Simulation summary

| crystal | space group | method | remark | result | measured |
|---|---|---|---|---|---|
| NaAu(IO3)4 | P1 | PBE | - | formation energy -0.40 eV/atom | - |
| monoclinic Rb₄CrSe₃ | #9 | r2SCAN | - | calculated band gap 0.69 eV | - |
| trigonal PbHfCl₆ | #163 | r2SCAN | - | electronic permittivity by r2SCAN 3.87 | - |
| orthorhombic YPdGa₂ | #63 | r2SCAN | - | density 7.58 g/cm³; energy above competing phases -22 meV/atom; cohesive energy 4.33 eV/atom; states at Fermi level 0.38 per eV per atom | - |
| TlZrF5 | P21/c | r2SCAN | - | formation energy -3.49 eV/atom | - |
| hexagonal LiPd | #187 | r2SCAN | - | bulk modulus 88 GPa | - |
| tetragonal NaAlTe₂ | #140 | HSE06 | - | calculated band gap 2.07 eV | - |
| trigonal LiThCu₂P₂ | #164 | r2SCAN | - | energy above competing phases 58 meV/atom; states at Fermi level 0.34 per eV per atom | - |
| orthorhombic Fe₂ScOsO₈ | #65 | r²SCAN+U | - | shear modulus 82.7 GPa; Young's modulus 216 GPa | - |
| Li2BeCl4 | Fd-3m | r2SCAN | - | net magnetic moment 0.00 μB/atom | - |
| tetragonal PaF₅ (protactinium pentafluoride) | #85 | r²SCAN+rVV10 | - | density 7.39 g/cm³; energy above competing phases -196 meV/atom; cohesive energy 5.89 eV/atom | PaF5 (tetragonal, I-42d): density = 6.28 g/cm³ |
| orthorhombic ordered Mg₀.₅Zn₀.₅Se₀.₅S₀.₅ | #24 | r²SCANh | - | calculated band gap 3.43 eV | - |
| cubic Ca₆HgPbO₂ | #225 | r2SCAN | - | largest atomic moment 0.23 μB; magnetisation 0.00 T; size of the spin polarisation at Fermi level 0.0 %; lead of parallel spins over the best other order -14 meV per magnetic atom | - |
| orthorhombic ScMgNi | #63 | r2SCAN | - | volume 18.5 Å³/atom | - |
| antiperovskite Fe₃SnC | - | r2SCAN | - | volume 12.1 Å³/atom | - |
| orthorhombic LiNi₂O₄ | #74 | r²SCAN+U | the magnetic order is undecided | largest atomic moment 1.40 μB; size of the spin polarisation at Fermi level 99 %; lead of parallel spins over the best other order 18 meV per magnetic atom | - |
| orthorhombic Li₂MgGeO₄ (lithium magnesium germanate) | #20 | evGW0 from PBE | - | least direct gap by evGW0 7.27 eV | Li2MgGeO4 (orthorhombic Pmn2_1, Pmn21): band gap = 5.47 eV (powder, 300 K, diffuse reflectance spectroscopy) |
| Na3VSe4 | I-43m | r²SCAN+rVV10 | - | bulk modulus 26 GPa | - |
| tetragonal CsAlTe₂ | #140 | HSE06 | - | net magnetic moment 0.00 μB/atom | - |
| LaSiP3 | P21/c | HSE06 | - | calculated least direct gap 1.58 eV | - |
| orthorhombic Cu₂SiSe₃ | #36 | HSE06 | - | formation energy -0.42 eV/atom | - |
| MnF | I4/mmm | r²SCAN+U | - | net magnetic moment 0.00 μB/atom | - |
| monoclinic MnCrO₂(OH)₂ | #7 | r²SCAN+U | - | largest atomic moment 3.40 μB; magnetisation 0.00 T; lead of parallel spins over the best other order -10 meV per magnetic atom | - |
| monoclinic Rb₃VO₄ (rubidium orthovanadate) | #4 | r2SCAN | - | volume 20.2 Å³/atom | - |
| tetragonal AgFeSiO₄ | #82 | r²SCAN+rVV10 | - | volume 13.8 Å³/atom | - |
| rhombohedral Cr₅O₁₂ | #155 | r²SCAN+U | - | formation energy -1.77 eV/atom | Cr5O12 (Pbcn): formation enthalpy = -2888.9 kJ/mol, or -1.7613 eV/atom (298 K) |
| cubic CsTlCa₂Br₆ | #225 | HSEsol | - | net magnetic moment 0.00 μB/atom | - |
| tetragonal AgCd₂InSe₄ | #112 | r²SCAN+rVV10 | - | formation energy -0.61 eV/atom | - |
| AlB2-type tungsten diboride | - | r2SCAN | - | volume 8.8 Å³/atom | volume = 8.03 Å³/atom (diffraction) |
| Sr(BF4)F | P21 | HSE06 | - | calculated least direct gap 9.31 eV | - |
| CoIrS3 | Pna21 | r²SCAN+rVV10 | - | density 7.90 g/cm³; energy above competing phases 31 meV/atom; cohesive energy 4.87 eV/atom | - |
| trigonal LuGaN₂ | #156 | G0W0 with the Wannier-Mott model (from r²SCAN) | with the Wannier-Mott model standing in for that equation | calculated optical gap by G0W0 and the Bethe-Salpeter equation 2.90 eV | - |